Calculated properties

- CuSeF (P1̄, no. 2), (0 1 2) facet: DFT-r2SCAN surface formation energy 0.34 J/m2
- Ti(SeO₃)₂ (P2₁/c, no. 14): HSE06, on the structure from r2SCAN+rVV10, of the electrons alone, at long wavelengths HSE06 birefringence 0.218, HSE06 refractive index 1.999
- intermetallic WIrPt (Imm2, no. 44): DFT-r2SCAN atomic volume 14.9 Å³ per atom
- MgGaAlO4 (P4122): DFT-HSE06 600 K lattice thermal conductivity (LTC) along a from the Peierls–Boltzmann equation using HSE06 15.99 W/m·K, lattice contribution to the thermal conductivity along b at 600 K (Boltzmann transport, HSE06 hybrid functional) 15.99 W/m·K, c-axis lattice thermal conductivity at 600 K from the Boltzmann transport equation with HSE06 16.53 W/m·K, thermal-conductivity-weighted median phonon mean free path at 600 K from HSE06 BTE calculations 56.4 nm, average isotopically pure lattice thermal conductivity at 600 K (BTE, HSE06) 16.31 W/m·K, 4-phonon scattering normalised by total scattering for heat-transporting modes at 600 K (phonon Boltzmann equation, HSE06 hybrid DFT) 4.1 %
- lithium calcium tin telluride (Li₂CaSn₂Te₄) (R3̄m, no. 166): r2SCAN+rVV10 static ε_r 42.0
- AlSb7O19 (C2), no spin: DFT-r2SCAN formation energy from the elements -1.61 eV atom⁻¹
- intermetallic YPt₂Be₂ (I4/mmm, no. 139), (1 1 2) facet: DFT (LDA) work function φ 4.41 eV
- Cd3In (Pm-3m): r2SCAN+rVV10 net spin moment 0.00 μB per atom
- Y₂TeS₂ (Immm, no. 71): r2SCAN+rVV10 shear modulus 25 GPa, elastic modulus (E) 65 GPa
- CuNi8F24 (Pmmm), wavelength: 555, thickness: 200: r2SCAN, from the optical spectrum intraband plasma energy ħω_p 2.11 eV
- BaLaGa3O7 (Cmm2): DFT-r2SCAN formation energy from the elements -2.67 eV atom⁻¹
- yttrium tungsten oxide (YWO₄) (Cmmm, no. 65): r2SCAN+U atomic volume 13.1 Å³ per atom
- potassium zinc tin germanide (K₄Zn₂Sn₁₂Ge₉) (P4₂/mmc, no. 131): DFT-r2SCAN formation energy from the elements -0.16 eV atom⁻¹
- BiMgSeI₃ (P3m1, no. 156): DFT-HSE06 calculated VBM–CBM gap 2.23 eV
- intermetallic Sc₂TcAu (P4/mmm, no. 123), spin-orbit: if heavy: the bands' velocities (r2SCAN, with PBEsol's spin-orbit correction) r2SCAN plasma frequency 4.07 eV
- ZnGa2SnAs4 (I-42m), (102) surface: r2SCAN+rVV10 VBM depth below vacuum 5.10 eV
- TiIr (P4/mmm): DFT-r2SCAN root-mean-square band velocity at E_F 4.78 10⁵ m/s, plasma frequency along the a axis 5.61 eV, ω_p (E ∥ b) 5.61 eV, c-axis plasma frequency 7.22 eV
- UCdPN (P4/nmm, no. 129): DFT-r2SCAN atomic volume 18.2 Å³ per atom
- SrAl2As2 (P63/mmc): DFT-r2SCAN compression modulus 61 GPa
- Ba7Cl2F12 (P-6): r2SCAN, Reuss's bound at 300 K r2SCAN Reuss-averaged bulk modulus at room temperature 52.4 GPa
- Li7MgCu4Ge4 (P-43m): DFT-PBEsol shear modulus 45 GPa, elastic modulus (E) 111 GPa
- γ-GeTe (Pnma): an independent-particle absorption spectrum (r2SCAN+rVV10, shifted to HSE06's gap) calculated absorption onset relative to the band gap 0.09 eV, refractive-index anisotropy at 589 nm 0.684, real part of the complex refractive index at 589 nm 4.43 [experiment: GeTe (distorted rock-salt, R3m): refractive index 6 (electronic part, low-frequency (long-wavelength) limit)]
- manganese gallium sulfide (MnGa₂S₄) (I4̄, no. 82): DFT-r2SCAN net spin moment 0.00 μB per atom
- scandium gallium germanide (Sc₅GaGe₂) (Cmcm, no. 63): DFT-r2SCAN net spin moment 0.00 μB per atom
- BeIrSbTe₂ (Pca2₁, no. 29): DFT-HSE06 calculated VBM–CBM gap 1.62 eV
- gallium aluminum oxide (GaAlO₃) (R3̄, no. 148): G0W0 with spin-orbit coupling calculated VBM–CBM gap 7.13 eV [experiment: GaAlO3 (alloy, R-3c): band gap 6.45 eV (film, XPS energy-loss onset)]
- tantalum iridium silicide (TaIrSi) (Pnma, no. 62): DFT-r2SCAN shear modulus 140 GPa, elastic modulus (E) 359 GPa
- MgIn2GeN4 (I-4), (102) surface: r2SCAN+rVV10 surface formation energy 1.93 J/m2
- ordered Ge₀.₅Si₀.₅As (Pm, no. 6): DD-RSH-CAM with spin-orbit coupling calculated VBM–CBM gap 1.91 eV
- IrAlSi6 (R-3): DFT-r2SCAN compression modulus 136 GPa
- mercury tantalum tungsten sulfide (Hg₃TaW₂S₆) (P6̄2m, no. 189): r2SCAN+rVV10 shear modulus 19 GPa, elastic modulus (E) 51 GPa
- BeCdGe₂P₄ (I4̄, no. 82): DFT-HSE06 net spin moment 0.00 μB per atom